Simulation summary

Within DFT (r2SCAN), Zn₄SeS₃Br₄ [No. 1] is found to have an average volume per atom of 25 Å3/atom.
Within vdW-DF-cx, ε-Ti₂N [No. 136] is found to have an average volume per atom of 12 Å3/atom. Measurements on it find a volume of 12.37 Å³/atom (diffraction).
FrTl₂NbS₄ [No. 121] (+1.6% uniaxial strain along [110]) was studied in DFT (r2SCAN), where its average volume per atom equals 33 Å3/atom.
Within AM05, YZn₂Ga₂ [No. 139] is found to have an average volume per atom of 18 Å3/atom.